| compound | space group | case | theory | remark | result | expt. |
|---|---|---|---|---|---|---|
| Si4Ge3C | P-43m | neutral Ge_C, supercell size: 64 atoms | DFT-PBEsol | - | mean outward relaxation of the nearest neighbours around the defect 0.393 Å; maximum host-atom displacement 0.393 Å | - |
| W | - | Nb_W, substitution level 1/32 | DFT-PBE | doubtful: it includes the strain energy of another functional's geometry | energy of substitution -0.32 eV | - |
| ordered Mg0.5Zn0.5O (11-20) surface | R-3m | 5.9-Å-thick slab | DFT-PBE | - | surface formation energy 1.92 J/m^2 | - |
| ordered Mo0.5W0.5Se2 | C2/m | two-dimensional crystal, N = 2 layers | HSE06@PBE | - | calculated band gap 1.68 eV | Mo0.5W0.5Se2 (monolayer, P63/mmc): optical gap 1.57 eV (monolayer, 300 K, photoluminescence) |
| barium titanium niobium sulfide (Ba2TiNbS6) | P-3m1 | - | DFT (LDA) | - | frequency of the lowest Γ-point optical mode (negative values denote imaginary frequencies) -73.94 cm^-1 | - |
| beta-Si3N4 | P63/m | - | DFT-r2SCAN | doubtful: it includes the strain energy of another functional's geometry | heat of formation -1.33 eV per atom | formation enthalpy -828 kJ/mol (powder, 298.15 K, fluorine combustion calorimetry) |
| Fe | Fm-3m | - | DFT-PBEsol | doubtful | average DOS within approximately ±0.2 eV of the Fermi level 1.601 states/eV per atom; avg. Fermi velocity vF 3.779 10⁵ m/s | - |
| ordered W0.5Mo0.5S2 | P-6m2 | neutral Va_S (next to 3 W), 24-atom simulation cell, +2.25% equibiaxial strain parallel to (0001) | PBE+D3(BJ) | - | mean outward relaxation of the nearest neighbours around the defect -0.038 Å; maximum host-atom displacement 0.043 Å | - |
| Ge2N2O | Cm | neutral Va_N, relative to the pure elements, supercell of 30 atoms | DFT-PBE | - | E_form 2.51 eV | - |
| L12 ScPt3 | Pm-3m | Li_Pt, dopant: Li, 4.17% | DFT-r2SCAN | doubtful | average DOS within approximately ±0.4 eV of the Fermi level 0.527 states/eV per atom | - |
| Al2NP | P3m1 | - | BLYP | without LO-TO splitting | ω_max(Γ) 611 cm^-1 | - |
| ordered In1.5Ga0.5O3 | R3 | Pb_In (site 3 of 3), substitution level 1/12 | DFT (LDA) | doubtful: it includes the strain energy of another functional's geometry | energy of substitution 2.04 eV | - |